Calculated properties

With DFT-PBEsol, we obtain for eulytite (bismuth orthosilicate) an elastic constant C33 of 141 GPa, an elastic constant C44 of 50.4 GPa and an elastic constant C66 of 50.4 GPa.
With BLYP, we obtain for CeS (Fm-3m) an elastic constant C33 of 168 GPa, an elastic constant C44 of 28.5 GPa and an elastic constant C66 of 28.5 GPa.
With DFT-r2SCAN, we obtain for zirconium dodecaboride (Fm-3m) an elastic constant C33 of 450 GPa, an elastic constant C44 of 268 GPa and an elastic constant C66 of 268 GPa. Measurements on ZrB12 (Fm-3m) find a C44 of 265 GPa (low-temperature measurement).
With DFT-PBE, we obtain for cubic thallium manganese trichloride an elastic constant C33 of 55.3 GPa, an elastic constant C44 of 15.8 GPa and an elastic constant C66 of 15.8 GPa.